Calculated properties

| Crystal | Space group | System | Method | Remark | Result | experimental value |
|---|---|---|---|---|---|---|
| Sc2GeSe4 | I4_1/amd, #141 | - | DFT (LDA) | - | calculated widest band gap in the vicinity of the Fermi level 0.642 eV; calculated HOMO-LUMO gap 0.642 eV | - |
| ordered K0.6Na0.4I | Immm, #71 | iodine-site tellurium (Te_I) (next to 4 K and 2 Na), 1 in 15 | GW (G0W0 from r2SCAN) | doubtful | calculated widest band gap in the vicinity of the Fermi level 2.611 eV | - |
| mullite-type Bi2Al4O9 | - | - | PBEsol+U | - | calculated widest band gap in the vicinity of the Fermi level 2.854 eV; calculated HOMO-LUMO gap 2.854 eV | - |
| Cs2ZnPo2 | C2/c, #15 | cesium-site rubidium (Rb_Cs), 1 in 12 | DFT-PBEsol | - | calculated widest band gap in the vicinity of the Fermi level 1.372 eV; calculated HOMO-LUMO gap 1.372 eV | - |
| CsRbHgTe | F-43m, #216 | - | DFT (r2SCAN) | - | calculated widest band gap in the vicinity of the Fermi level 2.235 eV; calculated HOMO-LUMO gap 2.235 eV | - |
| Gd2S3 | Pnma, #62 | - | hybrid DFT (HSE06) | - | calculated widest band gap in the vicinity of the Fermi level 1.159 eV; calculated HOMO-LUMO gap 1.159 eV; largest on-site spin moment 7.015 Bohr magnetons | Gd2S3 (phase not stated): band gap = 2.55 eV |
| FeSi-type RuSi | - | ruthenium-site sulfur (S_Ru), 1 in 16 | hybrid DFT (HSE06) | - | calculated widest band gap in the vicinity of the Fermi level 0.550 eV; calculated HOMO-LUMO gap 0.000 eV | undoped RuSi (P213): band gap = 0.31 eV (activated resistivity) |
| InCuHfSe3 | Cmcm, #63 | indium-site lead (Pb_In), 1 in 6 | DFT (r2SCAN) | doubtful: the moment doesn't fit the electron count, so bands are partly filled on this k-mesh | calculated widest band gap in the vicinity of the Fermi level 0.698 eV; calculated HOMO-LUMO gap 0.000 eV | - |
| Mg2Cd4S5Se | Cm, #8 | neutral missing sulfur atom (v_S) (site 3 of 5), 36-atom cell | hybrid DFT (HSE06) | - | calculated widest band gap in the vicinity of the Fermi level 2.818 eV; calculated HOMO-LUMO gap 2.818 eV | - |
| ordered CuI0.75Cl0.25 | P-42m, #111 | iodine-site sulfur (S_I) (site 1 of 2), under -1% of biaxial strain in the (001) plane (on the ordered crystal's own axes), 8.33% S | revTPSS | - | calculated widest band gap in the vicinity of the Fermi level 1.021 eV; calculated HOMO-LUMO gap 0.000 eV | - |
| LiOH | P4/nmm, #129 | neutral missing hydrogen atom (v_H), 24-atom cell | HSE06+D3 | - | calculated widest band gap in the vicinity of the Fermi level 3.159 eV; calculated HOMO-LUMO gap 3.159 eV; M_tot per cell 1 Bohr magnetons; largest on-site spin moment 0.730 Bohr magnetons | - |
| ZnS | P3m1 | Ge substituting for Zn (site 1 of 8), 1 in 24 | HISS | - | calculated widest band gap in the vicinity of the Fermi level 2.633 eV; calculated HOMO-LUMO gap 2.633 eV | undoped ZnS (phase not stated): band gap = 3.6 eV (bulk) |
| PbO | I4/m, #87 | - | RS-DDH | - | calculated widest band gap in the vicinity of the Fermi level 2.348 eV; calculated HOMO-LUMO gap 2.348 eV | PbO (phase not stated): band gap = 2.8 eV |
| demicheleite-(I) (BiSI) | Pnma | - | rev-vdW-DF2 | - | calculated widest band gap in the vicinity of the Fermi level 1.657 eV; calculated HOMO-LUMO gap 1.657 eV | band gap = 1.63 eV (band-edge photoluminescence peak at room temperature) |
| PbHfO3 | R3m, #160 | neutral missing oxygen atom (v_O), 35-atom cell | PBEsol0 | doubtful | calculated widest band gap in the vicinity of the Fermi level 2.269 eV | undoped PbHfO3 (perovskite, Pbam): band gap = 3.4 eV (optical measurement) |
| MgCd7S8 | P3m1 | - | revM06 | - | calculated widest band gap in the vicinity of the Fermi level 3.800 eV; calculated HOMO-LUMO gap 3.800 eV | - |
| RhTe6I3 | R-3c, #167 | rhodium-site iridium (Ir_Rh), 1 in 4 | rev-vdW-DF2 | - | calculated widest band gap in the vicinity of the Fermi level 0.796 eV; calculated HOMO-LUMO gap 0.796 eV | - |
| Cd3SSe2 | P63mc | - | r2SCAN0 | - | calculated widest band gap in the vicinity of the Fermi level 2.585 eV; calculated HOMO-LUMO gap 2.585 eV | - |
| In3Se2S | P3m1 | neutral In vacancy (site 1 of 6), 36-atom cell | HSE06+D3(BJ) | - | calculated widest band gap in the vicinity of the Fermi level 0.360 eV; calculated HOMO-LUMO gap 0.000 eV; largest on-site spin moment 0.192 Bohr magnetons | - |
| Cs2NbSeCl5 | I4mm, #107 | selenium-site bromine (Br_Se), 1 in 4 | DD-RSH-CAM | doubtful | calculated widest band gap in the vicinity of the Fermi level 3.504 eV | - |
| CdZn3O4 | P21 | neutral Cd vacancy, 32-atom cell | DSH | doubtful | calculated widest band gap in the vicinity of the Fermi level 1.714 eV | CdZn3O4 (alloy, P63mc): band gap = 2.46 eV (film, near-band-edge luminescence) |
| In5NP4 | Cm, #8 | neutral indium interstitial (In_i), 30-atom cell | DFT (r2SCAN) | - | calculated widest band gap in the vicinity of the Fermi level 0.708 eV; calculated HOMO-LUMO gap 0.000 eV | - |
| YSc3Al2N6 | C2/m, #12 | neutral yttrium on the scandium site (Y_Sc) (site 2 of 2), 36-atom cell | HLE16 | - | calculated widest band gap in the vicinity of the Fermi level 0.824 eV; calculated HOMO-LUMO gap 0.824 eV | - |
| Rb3RhH6 | Fm-3m | Cs substituting for Rb (6-fold site), 1 in 12 | DFT (LDA) | - | calculated widest band gap in the vicinity of the Fermi level 2.710 eV; calculated HOMO-LUMO gap 2.710 eV | - |
| Rb2CaMgSb2 | P-4m2 | neutral Ca vacancy, 24-atom cell | hybrid DFT (HSE06) | - | calculated widest band gap in the vicinity of the Fermi level 0.635 eV; calculated HOMO-LUMO gap 0.000 eV; M_tot per cell 2 Bohr magnetons; largest on-site spin moment 0.295 Bohr magnetons | - |
| InGa2Al5N8 | P-4m2 | neutral N vacancy (next to 2 Al, 1 Ga and 1 In), 32-atom cell | DSH | - | calculated widest band gap in the vicinity of the Fermi level 2.317 eV; calculated HOMO-LUMO gap 1.181 eV; M_tot per cell 1 Bohr magnetons; largest on-site spin moment 0.049 Bohr magnetons | - |
| Ba4Nb2O9 | P6_3/m, #176 | barium-site cesium (Cs_Ba) (site 3 of 3), 1 in 8 | DFT (r2SCAN) | - | calculated widest band gap in the vicinity of the Fermi level 3.845 eV; calculated HOMO-LUMO gap 0.129 eV | - |
| BaSiSe3 | C2/m, #12 | selenium-site arsenic (As_Se) (3-fold site), 4.17% As | r2SCAN0 | doubtful | calculated widest band gap in the vicinity of the Fermi level 2.544 eV | - |
| orthorhombic MgSiO3 perovskite | - | magnesium-site germanium (Ge_Mg), 1 in 8 | DD-RSH-CAM | - | calculated widest band gap in the vicinity of the Fermi level 6.770 eV; calculated HOMO-LUMO gap 6.770 eV | undoped MgSiO3 (enstatite, Pbca): band gap = 8.8 eV (300 K, normal-incidence specular reflectance) |
| monoclinic Ga2Se3 | - | - | DFT (r2SCAN) | - | calculated widest band gap in the vicinity of the Fermi level 1.624 eV; calculated HOMO-LUMO gap 1.624 eV | band gap = 2.04 eV (β, 77 K, indirect, electroabsorption) |
| Hf2TiSSe5 | P3m1, #156 | - | HSE06+D3(BJ) | - | calculated widest band gap in the vicinity of the Fermi level 0.569 eV; calculated HOMO-LUMO gap 0.569 eV | - |
| ordered In0.25Al0.75P0.25As0.75 | R3m, #160 | indium-site titanium (Ti_In), 1 in 4 | DFT-PBEsol | - | calculated widest band gap in the vicinity of the Fermi level 0.853 eV; calculated HOMO-LUMO gap 0.000 eV | - |